First-principles data

Within GGA-PBEsol, AgZnGaSe3 in Cm is found to have a volume of 23.7 Å³/atom.
MgCdSSe in P3m1 was studied in r²SCAN, where its volume equals 25.8 Å³/atom.
Within r2SCAN+SOC, LaRuIrAs2 in I-4m2 is found to have a volume of 19.5 Å³/atom.
Cs2In2As2O in C2/m was studied in HSE, where its volume equals 30.3 Å³/atom.
Within MACE-MPA-0 (machine-learned potential), Ta2MoSi2 in P4/mbm is found to have a volume of 14.8 Å³/atom.
BeSeO in P213 was studied in r²SCAN, where its volume equals 11.5 Å³/atom.
LaInZnSe3 in P21/m was studied in HSE, where its volume equals 31.1 Å³/atom.
Within GGA-PBEsol, In2AsPS2 in Pm is found to have a volume of 20.7 Å³/atom.
MoW3Sb6 in Cm was studied in r²SCAN, where its volume equals 21.4 Å³/atom.
In experiments on KNbO3 (P4mm), the volume is 12.98 Å³/atom (diffraction). tetragonal perovskite KNbO3 was studied in LDA, where its volume equals 12.4 Å³/atom.
wolframite-type FeMoO4 was studied in r²SCAN, where its volume equals 10.7 Å³/atom.
Within SevenNet-0 (machine-learned potential), FeCo3 in R-3m is found to have a volume of 10.0 Å³/atom.
Within r²SCAN, Nb2NiPtSi4 in P-4m2 is found to have a volume of 14.5 Å³/atom.
AlGaO2 in Imm2 was studied in GGA-PBEsol, where its volume equals 13.2 Å³/atom.
BaY2O2 in I4/mmm was studied in r²SCAN, where its volume equals 29.2 Å³/atom.
Within PET-MAD-S 1.6 (machine-learned potential), Ba2SrS3 in P-3m1 is found to have a volume of 31.2 Å³/atom.